First-principles data

According to DFT (r2SCAN), tetragonal PbSnTe₂ in P4/mmm (biaxially strained by -1.5% in the (001) plane) has a volume of 32.7 Å³ per atom.
At the SevenNet-l3i5 (machine-learned potential) level, Zr2Mo2CrC5 in R3m (-1% uniaxial strain along [0001]) shows a volume of 11.0 Å³ per atom.
At the DFT (LDA) level, trigonal Cd₂SnS₃ in P-3m1 shows a volume of 20.3 Å³ per atom.
According to DFT (PBEsol), tetragonal La₂CrRu₃P₄ in P-4m2 has a volume of 16.5 Å³ per atom.
According to SevenNet-0+D3(BJ) (machine-learned potential), rhombohedral Ga₆AlP₆As in R3m (at 4 GPa) has a volume of 19.6 Å³ per atom.
At the HSE06+D3(BJ) level, orthorhombic C₂Cl₄N₃P in Cmcm (at 6 GPa) shows a volume of 15.5 Å³ per atom.
At the DFT (PBEsol) level, tetragonal Ni₅AlAs in P4/mmm shows a volume of 11.8 Å³ per atom.
According to DFT (PBEsol), tetragonal Pb₂SnMg₂Se₅ in I4mm has a volume of 25.3 Å³ per atom.
At the DFT (PBEsol) level, trigonal Li₂ThN₂ in P-3m1 shows a volume of 12.7 Å³ per atom. As measured, Li2ThN2 (P-3) has a volume of 13.11 Å³/atom (diffraction).
According to WC, α-Al has a volume of 16.4 Å³ per atom. Measurements on Al (Fm-3m) find a volume of 16.41 Å³/atom (diffraction).
According to DFT (PBEsol), monoclinic ordered HfTe₀.₂₅Se₀.₇₅ in Cc (Cc configuration, 50% heteroatomic pairs) has a volume of 19.8 Å³ per atom.
At the DFT (r2SCAN) level, monoclinic Na₆Si₂O₇ in P2/c (biaxially strained by +2% in the (001) plane) shows a volume of 13.0 Å³ per atom.
At the DFT (LDA) level, rutile NiF₂ in P4₂/mnm shows a volume of 10.4 Å³ per atom. As measured, it has a volume of 11.11 Å³/atom (diffraction).
At the DFT (r2SCAN) level, orthorhombic BaSi₂ in Pnma (at 8 GPa) shows a volume of 24.9 Å³ per atom. Experimentally, BaSi2 (Pnma) at ambient pressure has a volume of 29.03 Å³/atom (diffraction).
At the hybrid DFT (HSE06) level, cubic Ca₃ZnO in Pm-3m (biaxially strained by +2% in the (110) plane) shows a volume of 23.3 Å³ per atom.
According to DFT (r2SCAN), tetragonal Sc₅IrIn₄ in P4/mmm (biaxially strained by +0.5% in the (001) plane) has a volume of 21.3 Å³ per atom.
At the PET-MAD-S 1.6 (machine-learned potential) level, V₂GaC MAX phase (uniaxially strained by +0.5% along [1-100]) shows a volume of 11.8 Å³ per atom.
At the DFT (r2SCAN) level, rhombohedral CaMgO₄ in R-3 (P-1 configuration, 50% heteroatomic pairs) shows a volume of 11.3 Å³ per atom.
At the PET-OMat-S (machine-learned potential) level, triclinic Sn₄BiAs₂ in P1 shows a volume of 31.7 Å³ per atom.
At the EAM (force field) level, tetragonal Ag₅Cu in P4/mmm shows a volume of 16.4 Å³ per atom.
According to DFT (r2SCAN), 2H-GaSb has a volume of 28.8 Å³ per atom.
According to DFT (PBEsol), orthorhombic CuBiTe₃ in Cmc2₁ has a volume of 31.3 Å³ per atom.
At the PET-OMat-S (machine-learned potential) level, Ti5Fe in Cmmm shows a volume of 15.8 Å³ per atom.
According to rev-vdW-DF2, rocksalt InP has a volume of 21.0 Å³ per atom. When InP (F-43m) is measured, the volume is 25.03 Å³/atom (diffraction).